Computed values

r2SCAN predicts that Al1 Sc1 Zr2 (#139) has a V/N of 21 Å³/atom.

r²SCAN+rVV10 gives Nb2Pt9B4 (P4/mmm) a V/N of 15 Å³/atom.

PBEsol gives C2 Ta1 Th1 (#62) a V/N of 15 Å³/atom.

r2SCAN gives Ni1 O8 P2 Ti1 (#12) a V/N of 11 Å³/atom.

r2SCAN gives Mn6 Si6 Ta1 (#191) a V/N of 13 Å³/atom.

r²SCAN+rVV10 predicts that NaBiS2 (sodium bismuth sulfide) (#43) has a V/N of 23 Å³/atom.

r2SCAN predicts that C4 Ru1 Sc3 (#71) has a V/N of 12 Å³/atom. As measured, it has a volume of 11.51 Å³/atom (293 K, diffraction).

HSE06 gives Ba7 Bi1 Cu4 Ir4 O24 (#1) a V/N of 13 Å³/atom.

r²SCANh predicts that SrIn2O4 (Pnma) has a V/N of 13 Å³/atom. Experiment gives it a volume of 13.10 Å³/atom (diffraction).

r²SCAN+rVV10 predicts that Ba1 Ir2 Sb2 (#15) has a V/N of 25 Å³/atom.

r²SCAN+rVV10 gives K1 Te4 Y3 (#166) a V/N of 32 Å³/atom.

r²SCAN+rVV10 predicts that Li1 Nb1 S1 Se1 (#186) has a V/N of 17 Å³/atom.

r²SCAN+rVV10 gives AcO (P-3m1) a V/N of 22 Å³/atom.

r2SCAN gives WGeSi (I4mm) a V/N of 14 Å³/atom.

PBEsol predicts that Ni2 Ta1 Te3 (#11) has a V/N of 22 Å³/atom.

r2SCAN predicts that Al1 Cu1 Mg1 Se4 Zn1 (#82) has a V/N of 23 Å³/atom.

HSE06 gives N6 Sr1 W2 Zr1 (#15) a V/N of 15 Å³/atom.

r2SCAN gives La1 Pd4 Ra3 (#11) a V/N of 31 Å³/atom.

r²SCAN+rVV10 predicts that As4 Li3 O12 (#2) has a V/N of 10 Å³/atom.

r2SCAN predicts that Al3 Hg2 Ni1 Pd3 (#38) has a V/N of 16 Å³/atom.

r2SCAN predicts that CsTaTeO6 (Imma) has a V/N of 15 Å³/atom.

r2SCAN gives Pd2 Ru5 (#166) a V/N of 14 Å³/atom.

r2SCAN predicts that Ti3 W1 (#11) has a V/N of 17 Å³/atom.

r2SCAN predicts that Li1 O2 Ru1 (#12) has a V/N of 9 Å³/atom.